| crystal | space group | system | method | calculated band gap [eV] | experiment |
|---|---|---|---|---|---|
| rock-salt AlN | - | - | r2SCANh | 6.3 | AlN (P63mc): band gap 6.23 eV (300 K) |
| HfTiTe4 | P2/m | at 1.5 GPa | DFT (r2SCAN) | 0.0 | - |
| chalcopyrite CuGaTe₂ | - | under uniaxial strain of +3% in the [110] direction, other dimensions fixed | DD-PBE0 | 0.7 | unstrained CuGaTe2 (chalcopyrite, I-42d): band gap 1.24 eV |
| trigonal Zn₆SSe₂Te₃ | P3m1 | - | hybrid DFT (HSE06) | 1.4 | - |
| trigonal SrAl₂C₂ | P3̄m1 | - | hybrid DFT (HSE06) | 1.1 | - |
| Zn4SSe3 | I-42m | - | hybrid DFT (HSE06) | 2.6 | - |
| rhombohedral In₄AlN₅ | R3m | under uniaxial strain of -4.5% in the [11̄00] direction, other dimensions fixed | hybrid DFT (HSE06) | 1.0 | - |
| monoclinic Na₂LaBiS₄ | P2/m | - | optB86b-vdW | 1.9 | - |
| rhombohedral FeAuF₆ | R3̄ | +1.6% biaxial strain parallel to (101̄0) | N12-SX | 2.4 | - |
| Sn2Ge3S2Te3 | Cm | +1% uniaxial strain along [100] | hybrid DFT (HSE06) | 0.7 | - |
| rhombohedral NaGaO₂ | R3̄m | - | vdW-DF3-opt2 | 3.1 | - |
| monoclinic GaAl₅P₅As | Cm | - | DD-r2SCANH | 2.4 | - |
| monoclinic TlSeO₃F | P2₁/m | - | PBE0 | 3.3 | - |
| tetragonal TiNbMoAl | P4mm | +3.6% shear, axes [001] and [110] | r2SCAN+SOC | 0.0 | - |
| tetragonal NiGe | P4/nmm | - | HISS | 0.0 | - |
| rhombohedral BaBi₂B₂O₇ | R32 | - | N12-SX | 3.8 | - |
| cubic BaSrMgMoO₆ | F4̄3m | - | hybrid DFT (HSE06) | 3.4 | - |
| delta-GaSe | P63mc | - | evGW0@r2SCAN | 1.9 | GaSe (P63mc): band gap 3.5 eV (film, 1 layer, 77 K, scanning tunnelling spectroscopy) |
| orthorhombic CaZn₂GaAl | F222 | - | hybrid DFT (HSE06) | 0.0 | - |
| orthorhombic Ta₅V | Cmmm | - | HISS | 0.0 | - |
| rhombohedral CsRb₂BiF₆ | R3 | - | hybrid DFT (HSE06) | 6.2 | - |
| CuPt-ordered GaAlAs₂ | R3m | +0.75% biaxial strain parallel to (0001) | evGW0@r2SCAN | 1.8 | - |
| tetragonal PtPd₂Cu | P4/mmm | - | WC | 0.0 | - |
| tetragonal WRu₃Al₂ | P4/mmm | +1% biaxial strain parallel to (100) | vdW-DF3-opt1 | 0.0 | - |